First-principles data

| Formula | Symmetry | Case | Method | Remark | Result | observed |
|---|---|---|---|---|---|---|
| Bi3Pb | Cm | - | AM05 | - | electronic DOS in a window of about ±0.2 eV centered on the Fermi energy 0.629 states/eV per atom | - |
| CSi4 | R-3m, #166 | - | RPBE | - | electronic DOS in a window of about ±0.2 eV centered on the Fermi energy 0.089 states/eV per atom | - |
| Ga4C | R-3m, #166 | - | DFT-PBE | - | electronic DOS in a window of about ±0.2 eV centered on the Fermi energy 0.279 states/eV per atom; relative energy E_rel (reference: P-43m structure) -78.19 meV atom⁻¹ | - |
| SnSi3 | P3m1, #156 | at the lattice parameters of GeSi3 | DFT-r2SCAN | - | electronic DOS in a window of about ±0.2 eV centered on the Fermi energy 0.083 states/eV per atom; isotropic shear modulus μ (Hill approximation) 48.21 GPa; Hill-averaged Young's modulus 128.3 GPa; elastic tensor component C11 193.6 GPa; elastic tensor component C12 102.2 GPa; elastic tensor component C13 72.95 GPa | - |
| FeCoMnNi | Pmmm, #47 | at the lattice parameters of FeCoPtNi | DFT-PBEsol | doubtful | electronic DOS in a window of about ±0.2 eV centered on the Fermi energy 1.605 states/eV per atom; spin polarisation in the vicinity of the Fermi level -19.08 % | - |
| Ti2SiGe3 | Cm, #8 | at the lattice parameters of Sn2SiGe3 | SCAN | - | electronic DOS in a window of about ±0.2 eV centered on the Fermi energy 0.912 states/eV per atom | - |
| ReSSe | R3m, #160 | at the lattice parameters of WSSe | LDA (VWN) | - | electronic DOS in a window of about ±0.2 eV centered on the Fermi energy 0.880 states/eV per atom; ⟨vF⟩ 2.751 10⁵ m/s | - |
| γ-Nb4N3 | I4/mmm | +3% biaxial strain in the (001) plane | AM05 | - | electronic DOS in a window of about ±0.2 eV centered on the Fermi energy 0.430 states/eV per atom | - |
| Ni2Cu3 | C2/m | -4.5% biaxial strain in the (001) plane, other dimensions held | DFT-r2SCAN | doubtful: the average over energy may be far from the value at the Fermi level itself, and can even change the other way | electronic DOS in a window of about ±0.2 eV centered on the Fermi energy 0.650 states/eV per atom | - |
| PdCoSi4 | P4/mmm, #123 | - | DFT-PBE | - | electronic DOS in a window of about ±0.2 eV centered on the Fermi energy 0.223 states/eV per atom | - |
| Ga3Zn | Pm-3m, #221 | - | DFT-PBE | - | electronic DOS in a window of about ±0.2 eV centered on the Fermi energy 0.330 states/eV per atom; ⟨vF⟩ 15.41 10⁵ m/s | - |
| yuanjiangite (AuSn) | - | - | DFT-PBE | - | electronic DOS in a window of about ±0.2 eV centered on the Fermi energy 0.334 states/eV per atom; ⟨vF⟩ 11.31 10⁵ m/s | - |
| SrNi2Ge2 | I4/mmm, #139 | pressure: 6 GPa | DFT-PBEsol | - | electronic DOS in a window of about ±0.2 eV centered on the Fermi energy 0.654 states/eV per atom | - |
| NbW | Cmmm | at 6 GPa | SCAN | - | electronic DOS in a window of about ±0.2 eV centered on the Fermi energy 0.574 states/eV per atom | - |
| PbCo2ZrO6 | P4/mmm, #123 | - | WC | - | electronic DOS in a window of about ±0.2 eV centered on the Fermi energy 0.428 states/eV per atom | - |
| WReS2Te2 | P3m1, #156 | - | rVV10 | - | electronic DOS in a window of about ±0.2 eV centered on the Fermi energy 0.521 states/eV per atom | - |
| WMo4As4P | Cm, #8 | +2.4% equibiaxial strain in (001) | DFT-PBE | - | electronic DOS in a window of about ±0.2 eV centered on the Fermi energy 0.462 states/eV per atom | - |
| MnB2 | P6/mmm | - | DFT-PBEsol | not the ground state | electronic DOS in a window of about ±0.2 eV centered on the Fermi energy 0.309 states/eV per atom; ⟨vF⟩ 4.990 10⁵ m/s; spin polarisation in the vicinity of the Fermi level -2.21 %; largest on-site spin moment 1.698 μ_B | ordered moment 2.6 μB (powder, for Mn, neutron diffraction) |
| PbGe7 | P3m1 | +2% uniaxial strain along [0001], other dimensions held | AM05+SOC | - | electronic DOS in a window of about ±0.2 eV centered on the Fermi energy 0.158 states/eV per atom | - |
| Ta3W2N5 | Amm2 | - | DFT-PBEsol | - | electronic DOS in a window of about ±0.2 eV centered on the Fermi energy 0.353 states/eV per atom | - |
| CdCuAl2 | P-3m1, #164 | - | DFT-PBEsol | - | electronic DOS in a window of about ±0.2 eV centered on the Fermi energy 0.335 states/eV per atom; ⟨vF⟩ 10.05 10⁵ m/s | - |
| TiMoN2 | P-3m1, #164 | - | PW91 | doubtful | electronic DOS in a window of about ±0.2 eV centered on the Fermi energy 0.296 states/eV per atom; ⟨vF⟩ 3.301 10⁵ m/s | - |
| L12 Pt3Zn | Pm-3m | +3% uniaxial strain along [001] | DFT-PBEsol | - | electronic DOS in a window of about ±0.2 eV centered on the Fermi energy 0.902 states/eV per atom; E(ε) − E(0) 5.712 meV atom⁻¹; stress along the uniaxial loading direction (positive for tension) 4.592 GPa | - |
| FeCoNi | P3m1, #156 | ε_[0001] = +3%, uniaxial | DFT-r2SCAN | - | electronic DOS in a window of about ±0.2 eV centered on the Fermi energy 0.922 states/eV per atom; ⟨vF⟩ 3.328 10⁵ m/s; spin polarisation in the vicinity of the Fermi level -71.06 %; largest on-site spin moment 2.780 μ_B | - |
| Nb2NAsO | P2/m, #10 | pressure: 6 GPa | DFT-PBEsol | - | electronic DOS in a window of about ±0.2 eV centered on the Fermi energy 0.490 states/eV per atom | - |
| Ti3MoRuCo | P4mm, #99 | - | DFT-PBEsol | - | electronic DOS in a window of about ±0.2 eV centered on the Fermi energy 0.778 states/eV per atom; spin polarisation in the vicinity of the Fermi level -8.51 %; largest on-site spin moment 0.406 μ_B | - |
| HfAu2 | I4/mmm, #139 | - | revPBE | - | electronic DOS in a window of about ±0.2 eV centered on the Fermi energy 0.547 states/eV per atom; ⟨vF⟩ 3.123 10⁵ m/s | - |
| orthorhombic PtSi | - | -3% equibiaxial strain in (001) | DFT-PBE | - | electronic DOS in a window of about ±0.2 eV centered on the Fermi energy 0.256 states/eV per atom | - |
| CsCl-type SnTe | - | - | DFT-PBEsol | - | electronic DOS in a window of about ±0.2 eV centered on the Fermi energy 0.647 states/eV per atom; ⟨vF⟩ 8.308 10⁵ m/s; isotropic shear modulus μ (Hill approximation) 12.53 GPa; Hill-averaged Young's modulus 34.75 GPa; ΔE relative to the B1 phase 198.0 meV atom⁻¹; Poisson's ratio (Voigt–Reuss–Hill average) 0.387 | SnTe (Fm-3m): shear modulus 19.7 GPa (ultrasonic pulse echo), Young's modulus 51.2 GPa (ultrasonic pulse echo), Poisson's ratio 0.267 (isotropic average of measured elastic constants) |
| NiCoAl2 | P4/mmm, #123 | at the lattice parameters of RuCoAl2 | DFT-PBE | - | electronic DOS in a window of about ±0.2 eV centered on the Fermi energy 0.467 states/eV per atom; ⟨vF⟩ 4.969 10⁵ m/s; spin polarisation in the vicinity of the Fermi level 17.26 %; largest on-site spin moment 0.603 μ_B | - |
| LaPd3 | Pm-3m, #221 | at the lattice parameters of ScPd3 | SCAN | - | electronic DOS in a window of about ±0.2 eV centered on the Fermi energy 0.189 states/eV per atom; ⟨vF⟩ 8.887 10⁵ m/s | - |
| ZnAl | Fd-3m, #227 | at the lattice parameters of LiAl | rev-vdW-DF2 | doubtful | electronic DOS in a window of about ±0.2 eV centered on the Fermi energy 0.345 states/eV per atom | - |